Computed values

- orthorhombic AgGaSeS (space group No. 24): HSE calculated E$_{g}$ (direct) 1.83 eV, ρ$_{calc}$ 5.13 g/cm^3, energy relative to the most stable decomposition products 5 meV per atom; vs measured: AgGaSeS (alloy, I-42d): band gap 2.33 eV (nanostructure, UV-vis absorption edge extrapolation)
- tetragonal CaYAlO$_{4}$ (space group No. 107): r²SCAN calculated E$_{g}$ (direct) 4.66 eV
- tetragonal ordered InSb$_{0.5}$P$_{0.5}$ (space group No. 122): HSE calculated E$_{g}$ (direct) 0.76 eV
- AgMg2AlTe4 (space group I-42m): r2SCANh calculated E$_{g}$ (direct) 2.85 eV, calculated energy gap including spin-orbit interaction 2.65 eV, ρ$_{calc}$ 4.48 g/cm^3, energy relative to the most stable decomposition products 5 meV per atom